Formula & Space group & System & Functional & Remark & Result & lab value \\
\hline
Al$_{6}$Co$_{2}$Rh$_{3}$Ru & P4/mmm & neutral Rh vacancy (next to 8 Al, 2 Co and 4 Rh), relative to the pure elements, supercell of 48 atoms & PET-OMat-S (machine-learned potential) & - & formation energy E$_{f}$ 2.40 eV & - \\
Co$_{3}$Fe$_{2}$Mn$_{6}$Ge & Amm2 & - & DFT (PBEsol) & - & net magnetic moment μ 1.87 μB per atom & - \\
Ga$_{2}$Ru$_{3}$Mg$_{3}$B & P$\bar{6}$2m & - & optB88-vdW & - & average DOS within approximately ±0.4 eV of the Fermi level 0.545 states/eV per atom & - \\
Sc$_{3}$Se & Cmcm & (001) face, 12.7 Å thick & DFT (PBEsol) & - & specific surface energy 1.55 J/m² & - \\
HfV$_{2}$MgO$_{6}$ & R3 & - & r2SCAN+D3(BJ) & - & highest spin moment of any atom 1.660 μ_B & - \\
ZrCu$_{2}$Te$_{3}$ & C2/m & P replacing Te (next to 2 Cu and 2 Zr), 1 of 12 replaced & MACE-MPA-0 (machine-learned potential) & - & substitutional energy 0.38 eV & - \\
Ni$_{2}$Si$_{3}$ & P6$_{3}$/mmc & Co replacing Ni, 1 of 12 replaced & OFR2 & - & average DOS within approximately ±0.4 eV of the Fermi level 0.292 states/eV per atom & - \\
In$_{2}$PdLa$_{3}$Mg$_{3}$ & P$\bar{6}$2m & (10$\bar{1}$0) face, 6.6 Å thick & BEEF-vdW & doubtful: it includes the strain energy of another functional's geometry & specific surface energy 1.00 J/m² & - \\
beta-As2Te3 & R-3m & Rh substituting for As, 1 in 14 & r2SCAN+D3(BJ)-ATM & - & calculated largest spacing between adjacent energy levels near the Fermi level 0.451 eV; calculated energy of the lowest unoccupied state relative to the highest occupied state 0.451 eV & undoped As2Te3 (monoclinic, C2/m): band gap = 1.0 eV (0 K) \\
Ag$_{2}$TeSO$_{6}$ & Cm & - & OFR2 & doubtful: it includes the strain energy of another functional's geometry & energy relative to the composition-weighted average of AgSO$_{3}$ and AgTeO$_{3}$ in their C2/m forms 8.372 meV per atom & - \\
Ni$_{2}$IrHfGe$_{2}$ & P4mm & - & HSE06 hybrid DFT & - & average DOS within approximately ±0.4 eV of the Fermi level 0.474 states/eV per atom & - \\
PdPt$_{3}$Te$_{8}$ & C2/m & neutral Te vacancy (site 2 of 3), supercell of 36 atoms & HSE06 hybrid DFT & - & average DOS within approximately ±0.4 eV of the Fermi level 0.332 states/eV per atom & - \\
CrNaRb$_{2}$Cl$_{6}$ & Fm$\bar{3}$m & Zn replacing Cr, 1 of 4 replaced & DFT (PBEsol) & - & calculated largest spacing between adjacent energy levels near the Fermi level 1.551 eV; calculated energy of the lowest unoccupied state relative to the highest occupied state 0.000 eV & - \\
Zr$_{5}$Te$_{4}$ & I4/m & Bi replacing Zr (12-fold site), 1 of 15 replaced & HSE06 hybrid DFT & - & average DOS within approximately ±0.4 eV of the Fermi level 0.457 states/eV per atom & - \\
AuCsF$_{6}$ & R$\bar{3}$m & (11$\bar{2}$0) face, 16.1 Å thick & HSE06 hybrid DFT & - & specific surface energy 0.07 J/m² & - \\
Ni$_{2}$PdFeMn$_{2}$ & P4mm & - & HSE06 hybrid DFT & - & average DOS within approximately ±0.2 eV of the Fermi level 0.286 states/eV per atom; spin polarization near E$_{F}$ -26.83 %; highest spin moment of any atom 4.151 μ_B & - \\
Zn2In2S5 & - & neutral Zn vacancy (site 2 of 2) in a sheet, 36-atom cell, from the pure elements & DFT (PBEsol) & - & formation energy E$_{f}$ 0.99 eV & - \\
FeTi$_{2}$ & I4/mmm & (110) face, 12.5 Å thick & MACE-MPA-0 (machine-learned potential) & - & specific surface energy 1.91 J/m² & - \\
M-type TaGdO$_{4}$ & C2/c & Nb replacing Gd, 1 of 4 replaced & r2SCAN meta-GGA & - & total spin magnetic moment of the cell 23 μ_B; highest spin moment of any atom 6.929 μ_B & - \\
AlRu$_{2}$LaO$_{6}$ & Pmn2$_{1}$ & - & DFT (PBEsol) & - & average DOS within approximately ±0.4 eV of the Fermi level 0.610 states/eV per atom & - \\
zinc-blende MgS & - & neutral Mg vacancy, 54-atom supercell, Mg-rich conditions & SOGGA11 & doubtful: it includes the strain energy of another functional's geometry & formation energy E$_{f}$ 5.89 eV & - \\
GeSi$_{5}$ & R32 & (10$\bar{1}$1) face, 11.1 Å layer with hydrogen surface passivation & HSE06 hybrid DFT & - & z$_{max}$ − z$_{min}$ of the non-H nuclei in the slab 10.54 angstrom; closest contact distance among atoms other than hydrogen 2.340 angstrom & - \\
CaPtPdGa2 & I-4m2 & Al substituting for Ga, 1 in 10 & HSE06 hybrid DFT & doubtful: it includes the strain energy of another functional's geometry & substitutional energy -0.19 eV & - \\
CoIrLa$_{6}$ & R$\bar{3}$ & (10$\bar{1}$0) face, 7.8 Å thick & HISS & doubtful: it includes the strain energy of another functional's geometry & specific surface energy 0.58 J/m² & - \\
Zn$_{6}$Zr$_{2}$Sc & - & (10$\bar{1}$0) slab, ~13 Å thick ({11-20} of the parent hexagonal lattice) & DFT (PBEsol) & - & average DOS within approximately ±0.2 eV of the Fermi level 0.983 states/eV per atom & - \\
Mo2Cr3Fe & R-3m & W substituting for Mo, 1 in 8 & r2SCAN meta-GGA & - & average DOS within approximately ±0.4 eV of the Fermi level 1.264 states/eV per atom & - \\
B2 AlRu & - & - & r2SCAN+SOC & - & average DOS within approximately ±0.4 eV of the Fermi level 0.733 states/eV per atom & - \\
AgRu$_{4}$MoNb$_{2}$ & P4/mmm & Pd replacing Ag, 1 of 4 replaced & PET-OMAD-S (machine-learned potential) & - & substitutional energy -0.78 eV & - \\
AsSeCl & P3m1 & - & TASK & - & conduction-band effective mass 0.35 m₀ & - \\
Al$_{6}$As$_{5}$Sb & Pmm2 & neutral Al vacancy (site 2 of 4), relative to the pure elements, supercell of 48 atoms & r2SCAN meta-GGA & - & formation energy E$_{f}$ 4.60 eV & - \\
TlAsTe$_{2}$ & R3m & (11$\bar{2}$0) face, 10.4 Å thick & HSE03 & - & calculated E$_{g}$ (direct) 1.272 eV & - \\
MoO$_{3}$ & P1 & neutral Mo vacancy (site 3 of 4), supercell of 32 atoms & r2SCAN meta-GGA & - & calculated largest spacing between adjacent energy levels near the Fermi level 1.245 eV; calculated energy of the lowest unoccupied state relative to the highest occupied state 1.245 eV & undoped MoO3 (orthorhombic alpha-MoO3, Pnma): band gap = 3.2 eV \\